First-principles data

## Fe2SnS4 (P-42m, no. 111)
DFT (r2SCAN) results
shear modulus: 25 GPa
Young's modulus: 63 GPa

## Rb2Sr3Sb4 (Pnma, no. 62), temperature: 300
Boltzmann equation in PET-MAD, on a structure that the potential relaxed and DFT didn't results
share of the lattice thermal conductivity that is tunnelling between modes at 300 K by the Boltzmann equation in a learned potential: 17.36 %
share of the heat-carrying phonons' scattering that is by four-phonon collisions at 300 K by the Boltzmann equation in a learned potential: 8.3 %
free path beyond which half of the heat is carried at 300 K by the Boltzmann equation in a learned potential: 21.0 nm
lattice thermal conductivity along a at 300 K by the Boltzmann equation in a learned potential: 0.84 W/(m K)
lattice thermal conductivity along b at 300 K by the Boltzmann equation in a learned potential: 0.83 W/(m K)
lattice thermal conductivity along c at 300 K by the Boltzmann equation in a learned potential: 0.83 W/(m K)

## ScVC2 (P63/mmc, no. 194)
DFT (r2SCAN) results
volume: 10.6 Å³ per atom

## KTlGa2Te3 (C2/m)
DD-r2SCANH with spin-orbit coupling results
calculated band gap: 1.11 eV

## FeAsO4 (P2/c)
r2SCAN+U results
formation energy: -1.51 eV per atom
experiment: FeAsO4 (P21/c): formation enthalpy -899 kJ/mol (298.15 K, calorimetry)

## FeZn (100) surface (P4/mmm, no. 123)
DFT (r2SCAN) results
surface energy: 1.99 J/m²

## Li12Ca2La2Te3 (P4/nmm, no. 129), wavelength: 800, thickness: 10
PBEsol, from the optical spectrum results
plasma energy of the free electrons: 3.47 eV

## Zn7NiO8 (R3m), temperature: 300
r2SCAN+U results
share of the heat-carrying phonons' scattering that is by four-phonon collisions at 300 K by the Boltzmann equation in r2SCAN+U: 9.2 %
free path beyond which half of the heat is carried at 300 K by the Boltzmann equation in r2SCAN+U: 4.9 nm
rise in the lattice thermal conductivity in r2SCAN+U at 300 K with one isotope of each element: 3.0 %

## Ca3PbS4 (I4/mmm)
r2SCAN+rVV10 results
density-of-states mass of the electrons: 0.73 mₑ
density-of-states mass of the holes: 0.89 mₑ
electrons' least distance to the next band, among the states near their edge: 0.22 eV
electron mass in the lightest direction: 0.28 mₑ
electron mass in the heaviest direction: 1.54 mₑ
distance from the electrons' edge to the other spin's: 0.00 eV

## Co3NiSi8 (Pm-3m)
DFT (r2SCAN) results
volume: 12.6 Å³ per atom

## Ta4CN3 (P-6m2, no. 187)
r2SCAN, from the Fermi surface results
mean plasma frequency: 3.91 eV

## Pb2ZrTiO6 (R3m)
r2SCANh, of the electrons alone, at long wavelengths results
birefringence: 0.091
refractive index: 2.403
experiment: PbZr0.5Ti0.5O3 (alloy, P4mm): refractive index 2.54 (film, ellipsometry at 633 nm)

## LiBO2 (010) surface (C2/m, no. 12)
DFT (r2SCAN) results
surface energy: 0.28 J/m²

## 1T-LiTiS2 (P-3m1)
DFT (r2SCAN) results
remark: the magnetic order is undecided
magnetic moment: 0.22 μB per atom

## BaSr3In5Ga3Ge15 (R3, no. 146)
DFT (r2SCAN) results
formation energy: -0.29 eV per atom

## K2OsO2F4 (I4/mmm, no. 139)
r2SCAN+rVV10 results
shear modulus: 11 GPa
Young's modulus: 29 GPa